Compound; Symmetry; System; Method; Mean atomic volume [Å^3/atom]; observed
InGaO3; P2/m; -; DFT (PBEsol); 17.8; InGaO3 (P63/mmc): volume 11.42 Å³/atom (diffraction)
In3AgAu2Y2Ca; Ima2; -; PET-MAD-S 1.6 (machine-learned potential); 23.1; -
Ni3Ru3Ge2Si2; Cm; +0.5% biaxial strain in the (010) plane; DFT (PBEsol); 13.6; -
Na4Si3Ge; Pmm2; -1% biaxial strain in the (010) plane; DFT (PBEsol); 23.4; -
C13H10N4O5; C2; +1.5% biaxial strain in the (010) plane; r2SCAN+D3(BJ)-ATM; 9.8; unstrained C13H10N4O5 (C2): volume 9.89 Å³/atom (120 K, diffraction)
W2AuAl; I4/mmm; -; DFT (LDA); 15.3; -
BeHg3S4; P-43m; -; hybrid DFT (HSE06); 22.5; -
CaPdCuGa2; I-4m2; at 2.5 GPa; DFT (r2SCAN); 17.9; -
AgFe2SbTe4; Aem2; -2.4% biaxial strain in the (001) plane; DFT (PBEsol); 28.6; -
Al3Ga2O8; C2/m; -; DFT (PBEsol); 9.8; -
perovskite cadmium titanium oxide; Pnma; -; MACE-MPA-0+D3(BJ) (machine-learned potential); 11.1; CdTiO3 (Pna21): volume 11.03 Å³/atom (diffraction)
NiMo2W2; P1; -; EAM (force field); 15.2; -